Computed values

In the lab, BaF2 (Fm-3m) shows a shear modulus of 25.5 GPa (298 K, Hill average of single-crystal elastic constants, ultrasonic), a Young's modulus of 65.6 GPa (295 K, Hill average of single-crystal elastic constants), a Poisson's ratio of 0.309 (298 K, Hill average of single-crystal elastic constants), a C11 of 91.99 GPa (single crystal, 298 K) and a C12 of 40.3 GPa (fluorite, single crystal). We ran DFT-HSE06 on cubic BaF₂ and found that its shear modulus (isotropic average) is 25.7 GPa, its E (polycrystalline average) is 67.0 GPa, its Poisson's ratio (polycrystalline average) is 0.306, its elastic tensor component C11 is 92.4 GPa, its elastic tensor component C12 is 40.1 GPa and its elastic tensor component C13 is 40.1 GPa.
Experiment gives ZnAl2O4 (Fd-3m) a shear modulus of 95.1 GPa (gahnite, Voigt-Reuss-Hill average, Brillouin scattering), a Young's modulus of 230 GPa (ceramic), a C11 of 295 GPa (spinel, single crystal, 298 K, Brillouin scattering) and a C12 of 163 GPa (spinel, single crystal, 298 K, Brillouin scattering). We ran BEEF-vdW on ZnAl₂O₄ spinel in Fd-3m and found that its shear modulus (isotropic average) is 102 GPa, its E (polycrystalline average) is 259 GPa, its Poisson's ratio (polycrystalline average) is 0.270, its elastic tensor component C11 is 273 GPa, its elastic tensor component C12 is 144 GPa and its elastic tensor component C13 is 144 GPa.
Experimentally, YbAgGe (P-62m) has a C11 of 61.8 GPa (ZrNiAl type, single crystal, 4.2 K, ultrasonic phase comparison). When YbAgGe in P-62m is calculated with BLYP, the shear modulus (isotropic average) is 22.1 GPa, the E (polycrystalline average) is 58.4 GPa, the Poisson's ratio (polycrystalline average) is 0.320, the elastic tensor component C11 is 76.3 GPa, the elastic tensor component C12 is 37.4 GPa and the elastic tensor component C13 is 46.7 GPa.
Experimentally, Mg3Al2Si3O12 (Ia-3d) has a shear modulus of 89.6 GPa (pyrope, 298 K, Voigt-Reuss-Hill average), a Poisson's ratio of 0.28 (pyrope garnet), a C11 of 296.2 GPa (garnet, Brillouin scattering) and a C12 of 111.1 GPa (pyrope, garnet, single crystal, 298 K). We ran RPBE on Mg3Al2Si3O12 in Ia-3d and found that its shear modulus (isotropic average) is 76.2 GPa, its E (polycrystalline average) is 194 GPa, its Poisson's ratio (polycrystalline average) is 0.276, its elastic tensor component C11 is 248 GPa, its elastic tensor component C12 is 92.9 GPa and its elastic tensor component C13 is 92.9 GPa.
When Cr (Im-3m) is measured, the shear modulus is 115.4 GPa, the Young's modulus is 290 GPa (bcc), the Poisson's ratio is 0.21 (polycrystal, 295 K), the C11 is 350 GPa (bcc) and the C12 is 67.8 GPa (single crystal, 300 K). We ran r2SCAN0 on alpha-Cr and found that its shear modulus (isotropic average) is 100 GPa, its E (polycrystalline average) is 216 GPa, its Poisson's ratio (polycrystalline average) is 0.0748, its elastic tensor component C11 is 216 GPa, its elastic tensor component C12 is 18.6 GPa and its elastic tensor component C13 is 18.6 GPa.
In experiments on Dy (P63/mmc), the shear modulus is 25.4 GPa (low reliability), the Young's modulus is 63.2 GPa (hcp), the Poisson's ratio is 0.247, the C11 is 74.66 GPa (α, hcp, single crystal, 298 K, adiabatic), the C12 is 25.5 GPa (hexagonal, single crystal, 298 K) and the C13 is 21.8 GPa (295 K, measured values compiled by Hearmon). We ran rVV10 on α-Dy and found that its shear modulus (isotropic average) is 25.2 GPa, its E (polycrystalline average) is 63.1 GPa, its Poisson's ratio (polycrystalline average) is 0.254, its elastic tensor component C11 is 72.5 GPa, its elastic tensor component C12 is 22.4 GPa and its elastic tensor component C13 is 27.4 GPa.
When BaFeSi4O10 in P4/ncc is calculated with revTPSS, the shear modulus (isotropic average) is 25.9 GPa, the E (polycrystalline average) is 70.5 GPa, the Poisson's ratio (polycrystalline average) is 0.359, the elastic tensor component C11 is 158 GPa, the elastic tensor component C12 is 87.7 GPa and the elastic tensor component C13 is 56.0 GPa.
When NiF2 (P42/mnm) is measured, the shear modulus is 45.2 GPa (single crystal, Voigt-Reuss-Hill average of measured single-crystal constants), the Poisson's ratio is 0.331 (rutile, 300 K, Hill average from single-crystal elastic constants, ultrasonic pulse), the C11 is 145 GPa (300 K, ultrasonic pulse superposition), the C12 is 110.4 GPa (300 K, ultrasonic pulse superposition) and the C13 is 90.9 GPa (300 K, ultrasonic pulse superposition). We ran vdW-DF2 on rutile NiF2 in P42/mnm and found that its shear modulus (isotropic average) is 38.1 GPa, its E (polycrystalline average) is 102 GPa, its Poisson's ratio (polycrystalline average) is 0.337, its elastic tensor component C11 is 125 GPa, its elastic tensor component C12 is 97.3 GPa and its elastic tensor component C13 is 77.4 GPa.
When PbBrF in P4/nmm is calculated with r2SCANh, the shear modulus (isotropic average) is 17.5 GPa, the E (polycrystalline average) is 45.7 GPa, the Poisson's ratio (polycrystalline average) is 0.304, the elastic tensor component C11 is 79.0 GPa, the elastic tensor component C12 is 39.4 GPa and the elastic tensor component C13 is 32.4 GPa.
Measurements on Zr2Ni (I4/mcm) find a C11 of 159 GPa (CuAl2 (C16) type), a C12 of 134 GPa (CuAl2 (C16) type) and a C13 of 85 GPa (CuAl2 (C16) type). Measurements on Zr2Ni (I4/mcm) find a Young's modulus of 76.82 GPa (polycrystal, film, nanoindentation). When C16 Zr2Ni in I4/mcm is calculated with rVV10, the shear modulus (isotropic average) is 20.9 GPa, the E (polycrystalline average) is 59.4 GPa, the Poisson's ratio (polycrystalline average) is 0.418, the elastic tensor component C11 is 161 GPa, the elastic tensor component C12 is 126 GPa and the elastic tensor component C13 is 89.9 GPa.
As measured, Li2O (Fm-3m) has a Young's modulus of 140 GPa (ceramic), a C11 of 216 GPa and a C12 of 21.5 GPa (300 K, inelastic neutron scattering). When alpha-Li₂O is calculated with DFT-r2SCAN, the shear modulus (isotropic average) is 76.0 GPa, the E (polycrystalline average) is 177 GPa, the Poisson's ratio (polycrystalline average) is 0.162, the elastic tensor component C11 is 219 GPa, the elastic tensor component C12 is 21.3 GPa and the elastic tensor component C13 is 21.3 GPa.
Measurements on BiCuOSe (P4/nmm) find a Young's modulus of 76.5 GPa (tetragonal, ZrSiCuAs type) and a Poisson's ratio of 0.25 (298 K). We ran rVV10 on BiCuOSe in P4/nmm and found that its shear modulus (isotropic average) is 26.9 GPa, its E (polycrystalline average) is 72.0 GPa, its Poisson's ratio (polycrystalline average) is 0.339, its elastic tensor component C11 is 133 GPa, its elastic tensor component C12 is 57.0 GPa and its elastic tensor component C13 is 54.3 GPa.
We ran rVV10 on PbHfO3 in Pbam and found that its shear modulus (isotropic average) is 74.5 GPa, its E (polycrystalline average) is 188 GPa, its Poisson's ratio (polycrystalline average) is 0.263, its elastic tensor component C11 is 213 GPa, its elastic tensor component C12 is 89.0 GPa and its elastic tensor component C13 is 60.2 GPa.
When rock-salt BaSe in Fm-3m is calculated with BLYP, the shear modulus (isotropic average) is 20.2 GPa, the E (polycrystalline average) is 50.1 GPa, the Poisson's ratio (polycrystalline average) is 0.242, the elastic tensor component C11 is 69.2 GPa, the elastic tensor component C12 is 14.0 GPa and the elastic tensor component C13 is 14.0 GPa.
Experiment gives CuCrO2 (R-3m) a C11 of 242 GPa (experimental value quoted from Aktas et al.). We ran r2SCANh on mcconnellite (CuCrO₂) and found that its shear modulus (isotropic average) is 62.0 GPa, its E (polycrystalline average) is 167 GPa, its Poisson's ratio (polycrystalline average) is 0.344, its elastic tensor component C11 is 253 GPa, its elastic tensor component C12 is 83.7 GPa and its elastic tensor component C13 is 134 GPa.
Experimentally, CsPbBr3 (Pnma) has a Young's modulus of 15.8 GPa. When orthorhombic CsPbBr₃ is calculated with revTPSS, the shear modulus (isotropic average) is 6.72 GPa, the E (polycrystalline average) is 17.8 GPa, the Poisson's ratio (polycrystalline average) is 0.325, the elastic tensor component C11 is 27.3 GPa, the elastic tensor component C12 is 9.5 GPa and the elastic tensor component C13 is 15.9 GPa.